First-principles data

[PET-OMat-S (machine-learned potential)] cubic strontium titanium trioxide (remark: without LO-TO splitting): top zone-centre optical mode = 510 cm⁻¹ [experiment: highest zone-centre phonon = 546 cm⁻¹ (cubic perovskite, earlier experimental reports)]
[rVV10] ordered Ta0.5Nb0.5S2 (space group P-6m2, hexagonal), (0001) plane strained biaxially by +2.4% (remark: without LO-TO splitting): top zone-centre optical mode = 373 cm⁻¹
[MACE-MPA-0 (machine-learned potential)] Zr2LaNaO6 (space group I-42m, tetragonal) (remark: without LO-TO splitting): top zone-centre optical mode = 754 cm⁻¹
[DFT (PBEsol)] hafnium oxysulfide (HfOS) (space group P213, cubic) (remark: without LO-TO splitting): top zone-centre optical mode = 606 cm⁻¹
[SCAN] ceria (ceric oxide) (remark: doubtful; without LO-TO splitting): top zone-centre optical mode = 427 cm⁻¹ [experiment: highest zone-centre phonon = 464 cm⁻¹ (cubic fluorite, ceramic, 300 K, Raman scattering)]
[DFT (PBEsol)] Sc3BSn (space group Pm-3m, cubic), with the lattice vectors of Sc3BPb (remark: without LO-TO splitting): top zone-centre optical mode = 484 cm⁻¹
[MACE-MPA-0 (machine-learned potential)] OsTaLi2O6 (space group R3, rhombohedral) (remark: without LO-TO splitting): top zone-centre optical mode = 821 cm⁻¹
[SevenNet-l3i5 (machine-learned potential)] InAlO3 (space group Pm-3m) (remark: without LO-TO splitting): top zone-centre optical mode = 813 cm⁻¹